Task: estimate the rMS-RPBEl result for Mn<sub>2</sub>Cr<sub>3</sub>AlS<sub>8</sub> (R-3m, No. 166).
Answer: max. atomic spin moment m<sub>s</sub> 4.285 Bohr magnetons

Q: What does HSEsol give for FeTe (P6<sub>3</sub>/mmc, No. 194)?
A: The max. atomic spin moment m<sub>s</sub> is 3.151 Bohr magnetons.
When FeTe (P4/nmm) is measured, the ordered moment is 2.3 μB (for Fe, approximate).

Task: estimate the DFT (r2SCAN) result for TaNbV<sub>2</sub>O<sub>6</sub> (R3, No. 146) (spins alternating (0001) planes).
Answer: max. atomic spin moment m<sub>s</sub> 2.257 Bohr magnetons and energy relative to the ferromagnetically initialized configuration 13.09 meV per V atom

Task: estimate the hybrid DFT (HSE06) result for TmAgSe2 (P-421m).
Answer: max. atomic spin moment m<sub>s</sub> 1.937 Bohr magnetons

Task: estimate the N12 result for Cs<sub>4</sub>TiVF<sub>10</sub> (C2/m, No. 12).
Answer: max. atomic spin moment m<sub>s</sub> 2.085 Bohr magnetons

Q: What does BEEF-vdW give for Ge2MnSe4 (C2/m) (spins up-up-down)?
A: The max. atomic spin moment m<sub>s</sub> is 3.264 Bohr magnetons.

Q: What does DFT-PBEsol give for BaPbUCoO<sub>6</sub> (I-4m2, No. 119)?
A: The max. atomic spin moment m<sub>s</sub> is 0.934 Bohr magnetons.

Task: estimate the DFT (LDA) result for KNiRhCl<sub>6</sub> (P-31c, No. 163).
Answer: max. atomic spin moment m<sub>s</sub> 1.400 Bohr magnetons

Task: estimate the LC-ωPBE result for CuV<sub>2</sub>O<sub>6</sub> (P-1, No. 2).
Answer: max. atomic spin moment m<sub>s</sub> 0.736 Bohr magnetons
When CuV2O6 (P-1) is measured, the ordered moment is 0.7 μB (triclinic, for Cu, 0 K, powder neutron diffraction with NMR extrapolation).

Task: estimate the hybrid DFT (HSE06) result for ScAgCu<sub>2</sub>F<sub>8</sub> (I-4, No. 82).
Answer: max. atomic spin moment m<sub>s</sub> 0.851 Bohr magnetons

Q: What does hybrid DFT (HSE06) give for SrCo<sub>2</sub>O<sub>3</sub> (Cmmm, No. 65) (remark: doubtful)?
A: The max. atomic spin moment m<sub>s</sub> is 0.936 Bohr magnetons.

Task: estimate the DFT (r2SCAN) result for FeIn<sub>2</sub>SnO<sub>6</sub> (R-3, No. 148) (spins alternating (10-10) planes).
Answer: max. atomic spin moment m<sub>s</sub> 3.606 Bohr magnetons

Q: What does hybrid DFT (HSE06) give for TiVCr<sub>2</sub>N<sub>4</sub> (Pmm2, No. 25) (at 3 GPa) (remark: doubtful)?
A: The max. atomic spin moment m<sub>s</sub> is 2.634 Bohr magnetons.

Q: What does SCAN give for TaVO4 (Pmn21)?
A: The max. atomic spin moment m<sub>s</sub> is 1.915 Bohr magnetons.

Task: estimate the DFT (r2SCAN) result for Mn<sub>2</sub>AgSnTe<sub>4</sub> (I-42m, No. 121).
Answer: max. atomic spin moment m<sub>s</sub> 4.288 Bohr magnetons

Task: estimate the hybrid DFT (HSE06) result for LiTiSe<sub>2</sub> (R-3m, No. 166).
Answer: max. atomic spin moment m<sub>s</sub> 0.891 Bohr magnetons

Task: estimate the hybrid DFT (HSE06) result for MnTe (P6<sub>3</sub>/mmc, No. 194) (-1% biaxial strain in the (0001) plane).
Answer: max. atomic spin moment m<sub>s</sub> 4.304 Bohr magnetons
In experiments on unstrained MnTe (NiAs type, P63/mmc), the ordered moment is 5 μB (for Mn).

Task: estimate the r2SCAN+rVV10 result for MnS2 (P-3m1).
Answer: max. atomic spin moment m<sub>s</sub> 3.163 Bohr magnetons
Experiment gives MnS2 (pyrite, Pa-3) an ordered moment of 5 μB (for Mn).

Task: estimate the hybrid DFT (HSE06) result for Fe<sub>7</sub>Sn<sub>7</sub>F<sub>34</sub> (C2/m, No. 12) (on the lattice of Fe7Pb7F34).
Answer: max. atomic spin moment m<sub>s</sub> 4.219 Bohr magnetons

Q: What does r2SCAN+rVV10 give for YbFe<sub>2</sub>Ge<sub>2</sub> (I4/mmm, No. 139) (spins alternating (001) planes)?
A: The max. atomic spin moment m<sub>s</sub> is 2.668 Bohr magnetons and the energy relative to the ferromagnetically initialized state is 5.68 meV per Fe atom.

Task: estimate the DFT (r2SCAN) result for TiV2MoO6 (R3) (remark: doubtful).
Answer: max. atomic spin moment m<sub>s</sub> 1.743 Bohr magnetons

Q: What does DFT (r2SCAN) give for CaFeF<sub>5</sub> (Immm, No. 71)?
A: The max. atomic spin moment m<sub>s</sub> is 4.253 Bohr magnetons.

Task: estimate the hybrid DFT (HSE06) result for GGG (Gd<sub>3</sub>Ga<sub>5</sub>O<sub>12</sub>).
Answer: max. atomic spin moment m<sub>s</sub> 6.947 Bohr magnetons

Task: estimate the optB86b-vdW result for C<sub>10</sub>H<sub>2</sub>CuF<sub>12</sub>O<sub>4</sub> (P-1, No. 2) (at 1 GPa).
Answer: max. atomic spin moment m<sub>s</sub> 0.564 Bohr magnetons

Q: What does r2SCAN+rVV10 give for Ca<sub>2</sub>MnBr<sub>6</sub> (R-3, No. 148)?
A: The max. atomic spin moment m<sub>s</sub> is 4.520 Bohr magnetons.

Q: What does BLYP give for double perovskite La<sub>2</sub>FeCoO<sub>6</sub> (R-3, No. 148) (-1.5% uniaxial strain along [0001])?
A: The max. atomic spin moment m<sub>s</sub> is 3.540 Bohr magnetons.

Task: estimate the SCAN+rVV10 result for SbNi<sub>2</sub>GaO<sub>6</sub> (R3, No. 146).
Answer: max. atomic spin moment m<sub>s</sub> 1.642 Bohr magnetons

Task: estimate the DFT (LDA) result for Ba<sub>3</sub>Fe<sub>2</sub>SnO<sub>9</sub> (P-3m1, No. 164).
Answer: max. atomic spin moment m<sub>s</sub> 2.933 Bohr magnetons

Task: estimate the HLE17 result for MnTiCl<sub>6</sub> (R-3, No. 148).
Answer: max. atomic spin moment m<sub>s</sub> 4.614 Bohr magnetons

Task: estimate the LDA+U result for Rb<sub>2</sub>FeF<sub>5</sub> (P4/mmm, No. 123) (-3% uniaxial strain along [001]).
Answer: max. atomic spin moment m<sub>s</sub> 4.276 Bohr magnetons
As measured, unstrained Rb2FeF5 (Pnma) has an ordered moment of 3.5 μB (for Fe, extrapolated to 0 K).

Q: What does DFT (LDA) give for C<sub>4</sub>H<sub>16</sub>Cl<sub>4</sub>FeN<sub>2</sub> (P2<sub>1</sub>/c, No. 14) (at 0.5 GPa)?
A: The max. atomic spin moment m<sub>s</sub> is 3.275 Bohr magnetons.

Q: What does DFT (LDA) give for L21 MnCo<sub>2</sub>Si?
A: The max. atomic spin moment m<sub>s</sub> is 2.848 Bohr magnetons.
In experiments on MnCo2Si (Fm-3m), the ordered moment is 3.6 μB (L21, for Mn).